{"compound": "cobalt palladium silicide (Co2PdSi6)", "space_group": "P-3m1, no. 164", "method": "GGA-PBE", "mass density [g cm⁻³]": 5.221, "mean NN distance [Å]": 2.311, "cell length a [Å]": 3.852, "unit cell dimension c [Å]": 9.723, "mean bond length between the Pd site and its 8 nearest neighbours [Å]": 2.493}
{"compound": "La2ScGaO6", "space_group": "Fm-3m", "method": "GGA-PBEsol", "mass density [g cm⁻³]": 6.615, "mean NN distance [Å]": 2.109, "cell length a [Å]": 7.886, "mean bond length between the Ga site and its 6 nearest neighbours [Å]": 1.929}
{"compound": "PdAu2CdZn4 intermetallic", "space_group": "R-3m, no. 166", "method": "GGA-PBEsol", "mass density [g cm⁻³]": 11.85, "mean NN distance [Å]": 2.636, "cell length a [Å]": 4.414, "unit cell dimension c [Å]": 21.79, "mean bond length between the Pd site and its 8 nearest neighbours [Å]": 2.643}
{"compound": "NbPdGe", "space_group": "P4/nmm", "method": "GGA-PBEsol", "mass density [g cm⁻³]": 9.218, "mean NN distance [Å]": 2.583, "cell length a [Å]": 3.806, "unit cell dimension c [Å]": 6.765, "mean bond length between the Nb site and its 12 nearest neighbours [Å]": 2.795}
{"compound": "Au4Ag5Sn3", "space_group": "P3m1", "method": "GGA-PBEsol", "mass density [g cm⁻³]": 12.55, "mean NN distance [Å]": 2.828, "cell length a [Å]": 4.718, "unit cell dimension c [Å]": 11.55, "mean distance between the Au site and its first-shell neighbors [Å]": 3.013}
{"compound": "CdLi2Se4Si", "space_group": "I-4, no. 82", "method": "GGA-PBEsol", "mass density [g cm⁻³]": 4.086, "mean NN distance [Å]": 2.394, "cell length a [Å]": 5.894, "unit cell dimension c [Å]": 11.00, "mean bond length between the Li site and its 4 nearest neighbours [Å]": 2.550}
{"compound": "BaCaOS", "space_group": "Cmcm, no. 63", "method": "r²SCAN", "mass density [g cm⁻³]": 3.974, "mean NN distance [Å]": 2.516, "cell length a [Å]": 4.357, "lattice parameter b [Å]": 13.46, "unit cell dimension c [Å]": 6.428, "mean bond length between the Ca site and its 2 nearest neighbours [Å]": 2.175}
{"compound": "γ-AlTi", "space_group": "P4/mmm, no. 123", "method": "GGA-PBE", "mass density [g cm⁻³]": 3.835, "mean NN distance [Å]": 2.824, "cell length a [Å]": 2.824, "unit cell dimension c [Å]": 4.063, "shortest Al–X distance (X any atom) [Å]": 2.824, "lab value": "AlTi (tetragonal P4/mmm): a = 2.826, c = 4.074 Å (phase in multiphase Dy-doped Ti-Al alloy, XRD Rietveld refinement); AlTi (γ, P4/mmm): density 3.83 g/cm³"}
{"compound": "NiAs-type CrSb", "space_group": "P6_3/mmc, no. 194", "system": "started as Pnma", "method": "GGA-PBE", "mass density [g cm⁻³]": 7.049, "mean NN distance [Å]": 2.743, "cell length a [Å]": 4.015, "unit cell dimension c [Å]": 5.863, "shortest Cr–X distance (X any atom) [Å]": 2.743, "lab value": "density 7.11 g/cm³, a = 4.108, c = 5.44 Å (NiAs type)"}
{"compound": "S3SeSnW", "space_group": "P3m1, no. 156", "method": "PBE+D3(BJ)", "mass density [g cm⁻³]": 6.566, "mean NN distance [Å]": 2.524, "cell length a [Å]": 3.398, "unit cell dimension c [Å]": 12.08, "mean bond length between the Sn site and its 6 nearest neighbours [Å]": 2.557}
{"compound": "NaH", "space_group": "Fm-3m", "method": "GGA-PBEsol", "mass density [g cm⁻³]": 1.449, "mean NN distance [Å]": 2.396, "cell length a [Å]": 4.791, "mean bond length between the Na site and its 6 nearest neighbours [Å]": 2.396, "lab value": "density 1.36 g/cm³ (298 K), a = 4.88 Å (rock salt, X-ray diffraction)"}
{"compound": "ordered Zn0.5Mg0.5GaGe", "space_group": "P3m1, no. 156", "method": "GGA-PBEsol", "mass density [g cm⁻³]": 5.584, "mean NN distance [Å]": 2.679, "cell length a [Å]": 4.397, "unit cell dimension c [Å]": 6.648, "mean bond length between the Zn site and its 14 nearest neighbours [Å]": 3.075}
{"compound": "beta-CoH2O2", "method": "rev-vdW-DF2", "mass density [g cm⁻³]": 4.000, "mean NN distance [Å]": 1.202, "cell length a [Å]": 3.118, "unit cell dimension c [Å]": 4.583, "mean bond length between the Co site and its 6 nearest neighbours [Å]": 2.092, "lab value": "density 3.81 g/cm³ (β, C6 type), a = 3.173, c = 4.64 Å (powder, X-ray diffraction)"}
{"compound": "C7Ge", "space_group": "P-43m, no. 215", "system": "+1% biaxial strain in the (001) plane", "method": "GGA-PBE", "mass density [g cm⁻³]": 4.421, "mean NN distance [Å]": 1.663, "minimum distance from Ge to its nearest neighbors [Å]": 1.833, "maximum distance from Ge to its first-shell neighbors [Å]": 1.833, "relative change in the (001) interplanar spacing [%]": -0.422}
{"compound": "potassium tin sulfide (K4SnS4)", "space_group": "P-43m, no. 215", "system": "-1.5% biaxial strain in the (001) plane", "method": "GGA-PBE", "mass density [g cm⁻³]": 2.398, "mean NN distance [Å]": 2.787, "minimum distance from Sn to its nearest neighbors [Å]": 2.430, "maximum distance from Sn to its first-shell neighbors [Å]": 2.430, "relative change in the (001) interplanar spacing [%]": 1.082}
{"compound": "tantalum vanadium oxide (TaVO5)", "space_group": "Pmm2, no. 25", "method": "GGA-PBEsol", "mass density [g cm⁻³]": 5.738, "mean NN distance [Å]": 1.803, "cell length a [Å]": 3.717, "lattice parameter b [Å]": 12.41, "unit cell dimension c [Å]": 3.915, "mean bond length between the V site and its 6 nearest neighbours [Å]": 1.928}